According to PET-MAD-S 1.6 (machine-learned potential), Nb$_3$Mo$_3$PtAl intermetallic [Pmm2] (remark: without LO-TO splitting) has a highest zone-center phonon of 322 cm-1.
According to PBEsol, HfTi$_3$O$_8$ (hafnium titanium oxide) [Cmmm] (biaxially strained by +0.75% in the (010) plane) has a longest distance from O to its first shell of neighbours of 2.067 Å and a strain normal to the (010) plane of -0.247 %.
According to r²SCAN, Sr$_2$AlTaO$_6$ (strontium aluminum tantalum oxide) [P4/mmm] (biaxially strained by +1.5% in the (110) plane) has an energy relative to the unstrained cell of 5.746 meV/atom and a mean in-plane stress, positive in tension of 5.242 GPa.
According to LAK, Sn$_2$Si$_3$CGe$_4$ [R3m] has a formation energy of 0.31 eV/atom.
At the PBE+U level, NaNiHf2F11 [C2/m] shows a volume of 14.3 Å³/atom.
At the PET-OMat-S (machine-learned potential) level, WMo$_5$N$_6$ (tungsten molybdenum nitride) [C2/m] (remark: without LO-TO splitting) shows a highest zone-center phonon of 598 cm-1.
At the LDA level, GaBNAs [R3m] shows a lowest optical phonon at the zone centre (negative if imaginary) of 130.8 cm⁻¹.
Experimentally, ZrZn2 (Fd-3m) at ambient pressure has a volume of 16.86 Å³/atom (diffraction). According to PBEsol, C15 ZrZn2 [Fd-3m] (at 2.5 GPa) has a volume of 15.8 Å³/atom.
According to PBE, AlPb$_2$NbO$_6$ (aluminum lead niobium oxide) [Pmm2] has a formation energy of -2.08 eV/atom.
At the PBEsol level, ReMoO$_6$ (rhenium molybdenum oxide) [P4/mmm] shows a density of states within about 0.2 eV of the Fermi level of 0.157 states/eV per atom.
At the GFN1-xTB (tight binding) level, Si4Ge3Sn [Pm] (+2% biaxial strain in the (001) plane) shows a calculated band gap of 0.00 eV.
According to PBEsol, Mn$_2$AgAl intermetallic [P4/mmm] (nonmagnetic calculation) has a density of states within about 0.4 eV of the Fermi level of 1.736 states/eV per atom and an energy relative to the ferromagnetic start of 493.5 meV per Mn atom.